First-principles data

PdIrRhNi (P4mm, no. 99)
functional: r²SCAN
Curie Weiss temperature: 67 K

EuCaH2Br2 (P4mm, no. 99)
functional: r²SCAN+U
Curie Weiss temperature: -0.012 K

CrPdO2 delafossite
functional: r²SCAN
Curie Weiss temperature: -184 K
observed: Curie-Weiss temperature = -500 K (roughly, fitted from 250 to 350 K, by magnetic susceptibility, on a powder)

ZrTiSe3 (C2/m)
functional: r²SCAN
Curie Weiss temperature: -126 K
fastest magnon speed: 68 km/s